Q: What does DFT-PBEsol give for Ti₂SO (Imm2) (+2% axial strain along [100] at fixed cross-section)?
A: The mean distance to the nearest neighbour is 2.257 Å, the shortest distance from O to its first shell of neighbours is 2.222 Å and the longest distance from O to its first shell of neighbours is 2.222 Å.

Q: What does DFT-PBE give for AuGaS2 (P3m1)?
A: The density of states within about 0.2 eV of the Fermi level is 0.158 states/eV per atom and the mean Fermi velocity is 2.196 10⁵ m/s.

Q: What does PET-OMAD-S (machine-learned potential) give for ilmenite-type lithium niobate (-1.2% (101̄0) biaxial strain)?
A: The volume is 10.9 Å³/atom.
In the lab, unstrained LiNbO3 (R-3) shows a volume of 11.26 Å³/atom (diffraction).

Task: estimate the AM05 result for PtNi3Si4 (R3) (remark: doubtful: it includes the strain energy of another functional's geometry).
Answer: formation energy -0.48 eV/atom

Task: estimate the r2SCANh result for sodium hexafluorophosphate (Fm3̄m).
Answer: theoretical band gap 9.26 eV

Task: estimate the DFT-PBE result for ordered Mg₀.₂₅Cd₀.₂₅Zn₀.₅O (Amm2) (uniaxial [010] strain of +1.5%) (remark: doubtful).
Answer: static dielectric constant 9.8

Task: estimate the DFT-HSE06 result for a two-dimensional crystal of ZrSnS₄.
Answer: ionization energy 7.25 eV

Q: What does optB88-vdW give for a two-dimensional crystal of ordered W₀.₅Mo₀.₅S₂?
A: The ionization energy is 6.09 eV.